HgCdMgTe$_{3}$ (C222$_{1}$) by DFT-r2SCAN -> volume per atom 34.8 Å³ per atom
Ga$_{4}$BAs$_{4}$Sb (R3m) by DFT-PBEsol -> volume per atom 22.0 Å³ per atom
Zr3Co4Ge2Si2 (Immm) by r²SCAN+rVV10 -> volume per atom 14.2 Å³ per atom
Pt$_{2}$Si$_{3}$ (P6$_{3}$/mmc), uniaxially strained by +1% along [11$\bar{2}$0] by DFT-r2SCAN -> volume per atom 15.9 Å³ per atom
rock-salt CaO (Fm$\bar{3}$m) by r²SCAN+rVV10 -> volume per atom 13.8 Å³ per atom [experiment: volume = 13.92 Å³/atom (300 K, diffraction)]
Ga4TeSe3 (Cm) by rev-vdW-DF2 -> volume per atom 26.6 Å³ per atom
SiMnSe$_{4}$ (C2/m), biaxially strained by -0.5% in the (100) plane by rVV10 -> volume per atom 21.5 Å³ per atom
Ag2CoSnS4 (I-4), +0.5% biaxial strain in the (001) plane by DFT-HSE06 -> volume per atom 23.1 Å³ per atom
ZnCdMg$_{2}$Te$_{4}$ (I$\bar{4}$2m) by DFT-HSE06 -> volume per atom 32.9 Å³ per atom
C14 Mn$_{2}$Zr (P6$_{3}$/mmc), magnetic ordering: ferromagnetic by rev-vdW-DF2 -> volume per atom 14.0 Å³ per atom
Pb3STe2 (Immm), -1.5% biaxial strain in the (010) plane by DFT-HSE06 -> volume per atom 31.0 Å³ per atom
AlAu$_{3}$Sr$_{2}$Ge$_{4}$ (P$\bar{4}$m2), uniaxially strained by -0.8% along [001] by SevenNet-0 (machine-learned potential) -> volume per atom 22.0 Å³ per atom